trigonal InGaPBi [P3m1] was studied in MACE-MPA-0 (machine-learned potential), where its Hill shear modulus equals 10.79 GPa, its E_VRH equals 29.75 GPa, its elastic stiffness constant C11 equals 48.55 GPa, its elastic stiffness constant C12 equals 35.53 GPa, its elastic stiffness constant C13 equals 32.34 GPa and its elastic stiffness constant C33 equals 72.92 GPa. Within revPBE+D3(BJ), InGa4As5 [I-4m2] is found to have an E_form of -0.24 eV/atom. cubic ordered LiBr₀.₇₅Cl₀.₂₅ [Pm-3m] was studied in revPBE (remark: doubtful), where its direction-averaged hole mass m_h (harmonic mean) equals 0.985 mₑ. Within PET-OMat-S (machine-learned potential), tetragonal nickel selenide NiSe [P4₂/mmc] (-1.5% uniaxial strain parallel to [001]) is found to have an atomic volume of 18.8 Å3/atom. When unstrained NiSe (P63/mmc) is measured, the volume is 15.51 Å³/atom (diffraction). Within DFT-PBEsol, tetragonal Zr₂CN [P4/mmm] ((100) plane strained biaxially by +3%) is found to have a unit-cell edge length c of 4.751 Å, a crystal density of 6.759 g/cm3, an average nearest-neighbor distance of 2.323 Å, a minimum first-shell distance around C of 2.323 Å, a longest C–neighbour distance in the first coordination sphere of 2.375 Å and a (100) out-of-plane strain of -1.536 %. Within DFT-PBE, cubic ordered In₀.₇₅Ga₀.₂₅As [P-43m] (remark: doubtful) is found to have a Hill shear modulus of 20.86 GPa, an E_VRH of 55.07 GPa, an elastic stiffness constant C11 of 71.14 GPa, an elastic stiffness constant C12 of 41.05 GPa, an elastic stiffness constant C44 of 25.96 GPa and a ν (Hill average) of 0.320. Within HSEsol, rhombohedral Sb₂Te₃ [R-3m] (+2% (0001) biaxial strain, out-of-plane dimension fixed) (remark: doubtful: the step to a band edge, which was taken from another method's bands, may not hold here) is found to have a calculated energy band gap of 0.00 eV. Experiment gives unstrained Sb2Te3 (R-3m) a band gap of 0.3 eV (300 K). B2 CsBr was studied in PET-MAD-S 1.6+D3(BJ) (machine-learned potential), where its atomic volume equals 39.2 Å3/atom. perovskite MgKF₃ [Pm-3m] was studied in optB88-vdW, where its atomic volume equals 12.8 Å3/atom. In experiments on MgKF3 (Pm-3m), the volume is 12.67 Å³/atom (diffraction). Within PBE+D4, Mg3Zn2O5 [C2/m] (+0.8% biaxial strain in the (001) plane) is found to have an average electron effective mass of 0.27 mₑ. Within r²SCAN+D4, InAlSe3 [Cm] is found to have an average electron effective mass of 0.36 mₑ. LaYO3 [P3m1] (at 5 GPa) was studied in DFT-PBEsol, where its atomic volume equals 14.1 Å3/atom. Within DFT-PBEsol, trigonal AlGaAsSb [P3m1] (remark: doubtful: the gap is so narrow that the bands may be inverted) is found to have a direction-averaged hole mass m_h (harmonic mean) of 0.126 mₑ. trigonal Pb₅MgSe₃Te₃ [P3m1] was studied in DFT-PBEsol, where its direction-averaged hole mass m_h (harmonic mean) equals 0.528 mₑ. monoclinic MoWSe₂Te₂ [Pm] (+5.4% shear, axes [100] and [010]) was studied in PBE+D3(BJ), where its DOS near E_F (about ±0.4 eV) equals 0.308 states/eV per atom, its E(ε) − E(0) equals 11.52 meV per atom and its σ_shear equals 3.070 GPa. Na5Sr2As3 [I4/mmm] was studied in DFT-PBE, where its calculated direct band gap equals 0.411 eV.